Calculated properties

formula; symmetry; system; observed; functional; remark; result
GdHS; P-6m2; -; -; r2SCAN; -; net magnetic moment 0.0 μB per atom
Sc4Ru7Ge2As4; Fmm2; -; -; r2SCAN; -; bulk modulus 183 GPa
Li2ZnO2; Pc; -; -; r2SCAN; -; volume 9 Å³ per atom
LiWCl6; R3; -; -; HSE06; -; calculated least direct gap 1.24 eV
KLaTe2; R-3m; -; -; r2SCAN+rVV10; -; "density 4.69 g/cm³; energy above competing phases -90 meV/atom; cohesive energy 4.28 eV/atom"
LiBaInP2; P3m1; -; -; PBE; -; net magnetic moment 0.0 μB per atom
NiMn(HF2)2F2; P2_1/c; -; -; r2SCAN+U, quasi-harmonic to first order; -; "mean linear thermal expansion at 300 K by r2SCAN+U 23.6 10⁻⁶/K; mean Grüneisen parameter at 300 K by r2SCAN+U 0.68; thermal pressure coefficient at 300 K by r2SCAN+U 1.70 MPa/K"
LaCuGe; P63/mmc; -; -; r2SCAN; -; net magnetic moment 0.0 μB per atom
Rh2SiTe2; C2/m; -; -; r2SCAN+rVV10; -; "density 8.04 g/cm³; energy above competing phases 167 meV/atom; cohesive energy 4.75 eV/atom; states at Fermi level 0.26 per eV per atom"
HfMn2; Fd-3m; -; HfMn2 (P63/mmc): volume 14.79 Å³/atom (diffraction); PBE; -; volume 14 Å³ per atom
Cs2HfF6; Fm-3m; -; -; an optimally tuned hybrid with spin-orbit coupling; -; calculated band gap 12.4 eV
Cr2VO3(OH)3; Pmn2_1; -; -; r2SCAN+U+rVV10; -; net magnetic moment 0.0 μB per atom
Ge; P-3m1; -; Ge (Fd-3m): volume 22.63 Å³/atom (298 K, diffraction); r2SCAN; -; volume 23 Å³ per atom
KAuS2; Pmmm; -; -; HSEsol; -; net magnetic moment 0.0 μB per atom
Na3ScF6; R3; -; Na3ScF6 (P21/c): volume 13.20 Å³/atom (diffraction); r2SCAN; -; volume 13 Å³ per atom
MgTiOsSi; F-43m; -; -; PBE; -; formation energy -0.4 eV per atom
NaOH·2H2O; Pmm2; -; -; r2SCAN+rVV10; -; "density 1.72 g/cm³; energy above competing phases 27 meV/atom; cohesive energy 3.57 eV/atom"
LiCrTcO4; Cmc2_1; -; -; r2SCAN+U; -; "largest atomic moment 2.40 μB; magnetisation 0.00 T; lead of parallel spins over the best other order -74 meV per magnetic atom"
monoclinic HoO(OH); -; -; -; HSE06; 4f levels left out; calculated least direct gap 5.90 eV
BaFe2Cl8; I-4; -; -; r2SCAN+rVV10; -; "density 2.79 g/cm³; energy above competing phases 17 meV/atom; cohesive energy 3.70 eV/atom"
Tl2HgGeTe4; I-42m; -; -; Slack's formula on r2SCAN+rVV10's elastic constants; -; lattice thermal conductivity at 300 K by Slack's formula 1.0 W/(m K)
Cu2SnS3; Cc; -; volume 20.06 Å³/atom (293 K, diffraction); PBE; -; volume 21 Å³ per atom
K4ZnTlP3; P-6; -; -; r2SCAN; -; "density 3.09 g/cm³; energy above competing phases 148 meV/atom; cohesive energy 2.25 eV/atom"
NaBiHf2O6; R3; -; -; HSE06; -; formation energy -2.7 eV per atom
MnVO4; P2/c; -; -; r2SCAN+U; -; formation energy -2.2 eV per atom
MgB3C; P4/mbm; no spin; -; r2SCAN; -; "density 2.55 g/cm³; cohesive energy 5.56 eV/atom; states at Fermi level 0.12 per eV per atom"
Be(BF4)F; Pnma; -; -; r2SCAN; -; electronic permittivity by r2SCAN 1.81
Be2B2O5; P2_1; -; -; the Bethe-Salpeter equation (on r2SCAN's bands); -; "binding energy of the lowest singlet exciton by the Bethe-Salpeter equation 1.200 eV; height of the first bright exciton above the lowest singlet 0.000 meV; separation of the lowest singlet from the first that isn't dark 0.000 meV; total oscillator strength of the first bright exciton 0.18 per nm³; best-polarised oscillator strength of the first bright exciton 0.5 per nm³; height of the lowest singlet exciton above the lowest triplet 232.5 meV"
NH4PCl4; P2_1; -; -; r2SCAN+D4; -; formation energy -0.7 eV per atom
Rh2PtAl2; P4/mmm; -; -; r2SCAN; -; formation energy -0.9 eV per atom
K2SrMgBi2; Pmc2_1; -; -; HSE06; -; calculated band gap 0.6 eV
calcium ferrite-type NaAlGeO4; -; no spin; -; r2SCAN; -; volume 9 Å³ per atom